Computed values

PBEsol0 run on Ga2AlN3 (space group I-4m2, #119) finished: calculated bandgap = 4.2 eV [observed: Ga2AlN3 (alloy, P63mc): band gap 4.09 eV (film, photoluminescence peak)]
HSEsol run on HfZr3W2N6 (space group P-3m1) finished: calculated bandgap = 0.0 eV
HSE run on ZrPdSn (space group F-43m, #216) finished: calculated bandgap = 0.7 eV
GGA-PBE run on rutile chromium dioxide (space group P4_2/mnm, #136), -0.8% biaxial strain in the (110) plane finished: calculated bandgap = 0.0 eV
WC run on alpha-silicon nitride, +3% biaxial strain in the (11-20) plane, other dimensions held finished: calculated bandgap = 4.4 eV [observed: unstrained Si3N4 (P31c): optical gap 5.6 eV (powder, diffuse reflectance edge)]
LDA run on AlGaSb2 (space group P3m1, #156) (remark: doubtful: the gap is so narrow that the bands may be crossed or inverted) finished: calculated bandgap = 0.1 eV
PBEsol0 run on BaTiO3 (space group Amm2) finished: calculated bandgap = 4.3 eV [observed: BaTiO3 (perovskite, P4mm): band gap 3.3 eV (approximate)]
GGA-PBEsol run on gallium phosphide (space group F-43m, #216), on the lattice of GaAs finished: calculated bandgap = 0.8 eV [observed: unstrained GaP (F-43m): band gap 2.26 eV (approximate)]
r²SCAN run on Co3PdGeSi3 (space group Pm, #6) finished: calculated bandgap = 0.0 eV
PW91 run on Pt4AgZnIn2 (space group P4/mmm, #123) finished: calculated bandgap = 0.0 eV
WC run on Pb2CGe (space group R3m, #160) finished: calculated bandgap = 0.0 eV
GGA-PBEsol run on HfZr2TiO8 (space group P-42m, #111), +1.5% biaxial strain in the (001) plane, other dimensions held finished: calculated bandgap = 3.2 eV
LDA run on In6GaPAs6 (space group Imm2, #44), +1.2% shear strain between [010] and [001] finished: calculated bandgap = 0.0 eV
rSCAN run on SnSb (space group P63/mmc) finished: calculated bandgap = 0.0 eV [observed: SnSb (phase not stated): band gap 0 eV (a metal, no gap)]
HSE run on Ba2SnPbO6 (space group Fm-3m), +2% biaxial strain in the (001) plane, other dimensions held finished: calculated bandgap = 0.0 eV
GGA-PBEsol run on CoAl5 (space group R-3c, #167) finished: calculated bandgap = 0.0 eV
rev-vdW-DF2 run on PbBrI (space group P3m1), +1.6% biaxial strain in the (0001) plane finished: calculated bandgap = 2.2 eV
r²SCAN run on GaSc2N3 (space group P3m1, #156) finished: calculated bandgap = 2.5 eV
r²SCAN run on orthorhombic lanthanum dititanate (space group Cmc2_1, #36), -2.25% biaxial strain in the (001) plane, other dimensions held finished: calculated bandgap = 3.4 eV [observed: unstrained La2Ti2O7 (monoclinic perovskite, P21): band gap 3.8 eV]
LDA run on Mo2S3Se (space group Pmm2, #25), +2.4% biaxial strain in the (010) plane finished: calculated bandgap = 0.4 eV [observed: Mo2S3Se (alloy, P63/mmc): optical gap 1.79 eV (1 layer, photoluminescence)]
optB88-vdW run on Re3MoS4Se4 (space group Pm, #6) finished: calculated bandgap = 0.0 eV
HSE run on CdHgSSe (space group R3m, #160), -3% biaxial strain in the (0001) plane finished: calculated bandgap = 0.8 eV
GGA-PBE run on LiAgMn2O4 (space group P2/m), on the lattice of LiAgNi2O4 finished: calculated bandgap = 0.0 eV
HSEsol run on hafnium silicate (space group Cmmm, #65) finished: calculated bandgap = 3.4 eV [observed: HfSiO4 (amorphous): band gap 6.0 eV]